Formula, Symmetry, experiment, Functional, Computed energy band gap [eV]
Mn2Sc2O7, Fd-3m, -, hybrid DFT (HSE06), 2.89
MnNi2Se4, C2/m, -, hybrid DFT (HSE06), 0.00
C16H8O8Th, C2/c, -, hybrid DFT (HSE06), 3.87
LiAgF4, C2/c, -, DFT (r2SCAN), 1.79
ordered SrSe0.25S0.75, Pm-3m, -, hybrid DFT (HSE06), 3.33
C7H6CuN5, P21, -, hybrid DFT (HSE06), 3.19
Ca6SeS5, C2/m, -, hybrid DFT (HSE06), 3.31
I4NpO12, P4_2/n, -, hybrid DFT (HSE06), 3.71
Li5P3Th, Cmcm, -, hybrid DFT (HSE06), 0.64
CuF12K2Pd3, C2/m, -, r2SCAN+U, 0.41
C16H6F10N2, P-1, -, hybrid DFT (HSE06), 3.46
CdSe (cadmium(II) selenide), P6_3mc, "CdSe (phase not stated): band gap = 1.74 eV (direct, approximate)", GW (G₀W₀@r2SCAN), 1.76
C8H2Cl5N, P2_1/m, -, hybrid DFT (HSE06), 3.46
C24H22K2O12P4, P-1, -, r2SCAN+rVV10, 3.25
ordered Cd0.25Zn0.75Se, P-4m2, "Cd0.25Zn0.75Se (alloy, F-43m): band gap = 2.46 eV (film, 15 K, photoluminescence)", GW (G₀W₀@r2SCAN), 2.36
HgIn2UI6, P1, -, hybrid DFT (HSE06), 1.65